Computed values

crystal & space group & system & theory & remark & V/N [Å³/atom] & expt. \\
\hline
TaSc₃O₇ & C222₁ & (001)-plane biaxial strain: +2% & MACE-MPA-0 (machine-learned potential) & - & 12.3 & - \\
Al₅In & P2/m & - & PBE & - & 18.4 & - \\
In2Ga2P3Sb & Cmm2 & Imm2 order & PBEsol & - & 24.7 & - \\
Ge₂SnTiO₆ & R3m & - & MACE-MPA-0 (machine-learned potential) & - & 13.4 & - \\
wurtzite indium monoarsenide & - & - & SevenNet-l3i5+D3(BJ) (machine-learned potential) & - & 28.5 & InAs (F-43m): volume = 27.79 Å³/atom (diffraction) \\
RbTl2Bi & Fm-3m & +1.6% biaxial strain in the (001) plane & LDA & - & 32.1 & - \\
elpasolite caesium lithium yttrium chloride & - & - & PET-OMAD-S+D3(BJ) (machine-learned potential) & - & 26.3 & volume = 28.82 Å³/atom (diffraction) \\
Ni₂PtCoSi₄ & Pm & (001)-plane biaxial strain: +1.2% & LDA & - & 12.5 & - \\
ordered Sc₀.₅Al₀.₅BN₂ & R3m & - & PBEsol & - & 8.9 & - \\
ordered HgTe₀.₅S₀.₅ & P4̄m2 & - & PBE & doubtful & 31.8 & - \\
ScGaAs2O8 & P-4 & - & MACE-MPA-0 (machine-learned potential) & - & 19.7 & - \\
Ni₂Co₃Si₁₀ & C2/m & +2% [001] uniaxial strain & GFN1-xTB (tight binding) & - & 14.2 & - \\